Simulation summary

DFT-PBEsol run on MnFeRuNi5 [Pmm2] finished: ΔH_f = 0.0 eV/atom
DFT-PBE run on monoclinic RbCs₅Br₆ [P2/m, #10], on the lattice of Cs5RbI6 finished: mean NN distance = 3.957 Å, average first-shell bond length around the Br site = 4.219 Å
rSCAN run on HfNbN2 [P-6m2] finished: volume per atom = 11 Å³/atom
SCAN run on tetragonal CuRh₄Fe₅ [P4/m, #83] (remark: doubtful: it includes the strain energy of another functional's geometry) finished: ΔH_f = -0.2 eV/atom
DFT-PBEsol run on rhombohedral Bi₂Se₃ [R-3m, #166] finished: ΔH_f = 0.0 eV/atom; vs experimental value: formation enthalpy -140.2 kJ/mol, or -0.2906 eV/atom
DFT (LDA) run on RbBr [Pm-3m], +2% biaxial strain in the (001) plane, other dimensions held finished: ε_s = 8; vs experimental value: unstrained RbBr (Fm-3m): static permittivity 4.9
WC run on trigonal Sc₂YN₃ [P-3m1, #164] (remark: doubtful: it includes the strain energy of another functional's geometry) finished: total energy with respect to the C2/m configuration with 50% unlike-atom pairs = -12.53 meV atom⁻¹
DFT-PBE run on TaNbC2 [P-6m2], +2.4% biaxial strain in the (11-20) plane finished: relative change in the (11-20) interplanar spacing = -1.413 %
HSE06@PBE run on trigonal Ga₆In₂Se₅S₃ [P3m1, #156], -0.8% uniaxial strain along [11-20] finished: calculated band-gap energy = 1.5 eV
DFT-PBE run on orthorhombic NaBO₂ [Amm2, #38] finished: maximum zone-centre vibrational frequency of the computational cell = 1563 cm^-1
HSE06@PBE run on monoclinic WZnO₄ [P2/c, #13], +1% biaxial strain in the (001) plane finished: calculated band-gap energy = 4.6 eV
DFT-PBE run on MoWSe₄, freestanding sheet, -0.8% biaxial strain in its plane finished: mean NN distance = 2.538 Å, thickness between the outermost atoms = 3.368 Å, shortest center-to-vertex distance in the Mo coordination polyhedron = 2.537 Å, longest Mo bond length in the first coordination shell = 2.541 Å